According to PET-OMat-S (machine-learned potential), Ag2Bi3In (Amm2) ((001)-plane biaxial strain: +1%) (remark: doubtful: it relaxed to a cell whose proportions differ from the given one's by over 8%) has an atomic volume of 28 Å³/atom.
According to DFT (LDA), Li2MgSe4Sn (I-4) has an atomic volume of 25 Å³/atom.
According to rVV10, C9H9ClN2O2 (P-1) ((001)-plane biaxial strain: +2.4%) has an atomic volume of 10 Å³/atom. As measured, unstrained C9H9ClN2O2 (P-1) has a volume of 10.20 Å³/atom (298 K, diffraction).
According to PET-OMat-S (machine-learned potential), CoCuRuTi3 (I4/mmm) ((001)-plane biaxial strain: +1.5%) has an atomic volume of 14 Å³/atom.
At the GAM level, RaO (P63mc) shows an atomic volume of 30 Å³/atom.
At the SOGGA level, Ge2Mo2W (P4/mbm) shows an atomic volume of 15 Å³/atom.
At the DFT-r2SCAN level, LaO6Sn2Ta (R-3) shows an atomic volume of 15 Å³/atom.
At the r2SCAN+D3(BJ)-ATM+SOC level, niobium digermanide (I4/mmm) ((001)-plane biaxial strain: -0.75%) shows an atomic volume of 16 Å³/atom.
At the DFT-PBEsol level, CNNb2 (P-3m1) ((10-10)-plane biaxial strain: +1.5%) shows an atomic volume of 11 Å³/atom.
At the DFT (LDA) level, CBrN (I4mm) shows an atomic volume of 24 Å³/atom.
At the DFT-r2SCAN level, Pb2CSn (Ama2) (+1% biaxial strain in the (001) plane) shows an atomic volume of 27 Å³/atom.
According to SevenNet-0 (machine-learned potential), AlCo5Cu (I4mm) has an atomic volume of 11 Å³/atom.